Computed values

MACE-MPA-0 (machine-learned potential) gives Zn2HgCaS4 (space group No. 156) (remark: without LO-TO splitting) a highest phonon wavenumber at q = 0 (without LO–TO splitting) of 338 cm^-1.
PBE gives Sc2YN3 (space group No. 71) (at a pressure of 2 GPa) (remark: without LO-TO splitting) a highest phonon wavenumber at q = 0 (without LO–TO splitting) of 541 cm^-1.
PET-OMAD-S (machine-learned potential) gives a two-dimensional structure of InI (uniaxial strain of +1% in the sheet plane, transverse to the shortest primitive vector, no Poisson relaxation) (remark: without LO-TO splitting) a highest phonon wavenumber at q = 0 (without LO–TO splitting) of 102 cm^-1.
r2SCAN predicts that CuNaS (space group No. 129) (under biaxial strain of +1% in the (001) plane) (remark: without LO-TO splitting) has a highest phonon wavenumber at q = 0 (without LO–TO splitting) of 267 cm^-1.
PBEsol gives Al3AsSb2 (space group No. 156) (shear strain of +4.5% between the [0001] and [1-100] directions) (remark: without LO-TO splitting) a highest phonon wavenumber at q = 0 (without LO–TO splitting) of 353 cm^-1.
PBEsol gives LiF (space group No. 225) (uniaxial strain ε = +0.8% along [001]) (remark: without LO-TO splitting) a highest phonon wavenumber at q = 0 (without LO–TO splitting) of 312 cm^-1. When unstrained LiF (Fm-3m) is measured, the highest zone-centre phonon is 305.2 cm⁻¹.
PET-MAD-S 1.6 (machine-learned potential) gives InAl3B2N6 (space group P3m1) (remark: without LO-TO splitting) a highest phonon wavenumber at q = 0 (without LO–TO splitting) of 1188 cm^-1.
MACE-MPA-0 (machine-learned potential) gives a two-dimensional structure of Ge2PBr (strained -1% along both in-plane axes) (remark: without LO-TO splitting) a highest phonon wavenumber at q = 0 (without LO–TO splitting) of 358 cm^-1.
r2SCAN gives Au2Sr (space group No. 191) (under biaxial strain of -0.5% in the (0001) plane) (remark: without LO-TO splitting) a highest phonon wavenumber at q = 0 (without LO–TO splitting) of 126 cm^-1.
PBE+D3(BJ) predicts that 2H-WSSe (space group No. 186) (under biaxial strain of -1% in the (0001) plane) (remark: without LO-TO splitting) has a highest phonon wavenumber at q = 0 (without LO–TO splitting) of 420 cm^-1. Measurements on WSSe (Janus 2H-type monolayer, P3m1) find a highest zone-centre phonon of 423 cm⁻¹ (monolayer, 10 K, Raman).
EAM (force field) gives Al5Cu (space group No. 167) (remark: without LO-TO splitting) a highest phonon wavenumber at q = 0 (without LO–TO splitting) of 304 cm^-1.
PBE+D3(BJ) gives C (space group Fd-3m) (+1% biaxial strain in the (001) plane) (remark: without LO-TO splitting) a highest phonon wavenumber at q = 0 (without LO–TO splitting) of 1289 cm^-1. Experiment gives unstrained C (diamond, Fd-3m) a highest zone-centre phonon of 1332 cm⁻¹ (single crystal, T2g, Raman).
LDA predicts that ZrN (space group No. 216) (constrained to the NbN lattice) (remark: without LO-TO splitting) has a highest phonon wavenumber at q = 0 (without LO–TO splitting) of 618 cm^-1.
PBE predicts that MgZnO2 (space group R-3m) (+1.5% uniaxial strain along [0001]) (remark: without LO-TO splitting) has a highest phonon wavenumber at q = 0 (without LO–TO splitting) of 515 cm^-1.
PBEsol predicts that GaInSe2 (space group No. 123) ((001) in-plane biaxial strain of +4.5%, no out-of-plane cell relaxation) (remark: without LO-TO splitting) has a highest phonon wavenumber at q = 0 (without LO–TO splitting) of 146 cm^-1.
PBEsol predicts that Nb2W (space group No. 69) (remark: without LO-TO splitting) has a highest phonon wavenumber at q = 0 (without LO–TO splitting) of 211 cm^-1.
r2SCAN predicts that CoTi (space group No. 221) ((001) in-plane biaxial strain of +1.5%, no out-of-plane cell relaxation) (remark: without LO-TO splitting) has a highest phonon wavenumber at q = 0 (without LO–TO splitting) of 233 cm^-1.
PBE predicts that Sn2ZrPb3O9 (space group No. 164) (remark: without LO-TO splitting) has a highest phonon wavenumber at q = 0 (without LO–TO splitting) of 787 cm^-1.
PBEsol gives 3C-SiC (space group F-43m) (+2% biaxial strain in the (111) plane, other dimensions held) (remark: without LO-TO splitting) a highest phonon wavenumber at q = 0 (without LO–TO splitting) of 769 cm^-1. In experiments on unstrained SiC (3C (zinc blende), F-43m), the highest zone-centre phonon is 797.5 cm⁻¹ (292 K, FTIR reflectance).
PET-OMat-S (machine-learned potential) predicts that Ni3Co3FeMn (space group No. 47) (remark: without LO-TO splitting) has a highest phonon wavenumber at q = 0 (without LO–TO splitting) of 280 cm^-1.
rigid-ion Morse (force field) gives Sn2CaSrO6 (space group No. 123) (remark: without LO-TO splitting) a highest phonon wavenumber at q = 0 (without LO–TO splitting) of 783 cm^-1.
PET-OMAD-S (machine-learned potential) gives MoWN2 (space group No. 156) (remark: without LO-TO splitting) a highest phonon wavenumber at q = 0 (without LO–TO splitting) of 632 cm^-1.
EAM (force field) gives Mo3W2 (space group No. 69) (remark: without LO-TO splitting) a highest phonon wavenumber at q = 0 (without LO–TO splitting) of 273 cm^-1.
PBE+D3(BJ) gives ZrSiTe (space group P4/nmm) (-0.5% biaxial strain in the (100) plane) (remark: without LO-TO splitting) a highest phonon wavenumber at q = 0 (without LO–TO splitting) of 343 cm^-1.
MACE-MPA-0 (machine-learned potential) gives Co4IrSi10 (space group No. 139) (remark: without LO-TO splitting) a highest phonon wavenumber at q = 0 (without LO–TO splitting) of 368 cm^-1.
MACE-MPA-0 (machine-learned potential) gives Bi2LiNaO6 (space group No. 146) (remark: without LO-TO splitting) a highest phonon wavenumber at q = 0 (without LO–TO splitting) of 635 cm^-1.
PBEsol gives fluorite-type Al2Cu (space group Fm-3m) (+3% biaxial strain in the (001) plane, other dimensions held) (remark: without LO-TO splitting) a highest phonon wavenumber at q = 0 (without LO–TO splitting) of 280 cm^-1.
PBE predicts that NbTaSb2 (space group No. 44) (remark: without LO-TO splitting) has a highest phonon wavenumber at q = 0 (without LO–TO splitting) of 225 cm^-1.
optB88-vdW predicts that CaC2-type YC2 (remark: without LO-TO splitting) has a highest phonon wavenumber at q = 0 (without LO–TO splitting) of 1654 cm^-1.
MACE-MPA-0 (machine-learned potential) predicts that a two-dimensional structure of MoWTe4 (remark: without LO-TO splitting) has a highest phonon wavenumber at q = 0 (without LO–TO splitting) of 252 cm^-1.
PBEsol gives SnCsBrI2 perovskite (space group No. 123) (remark: without LO-TO splitting) a highest phonon wavenumber at q = 0 (without LO–TO splitting) of 74 cm^-1.
PBEsol gives CuPt-ordered GaInAs2 (space group No. 160) (remark: without LO-TO splitting) a highest phonon wavenumber at q = 0 (without LO–TO splitting) of 246 cm^-1.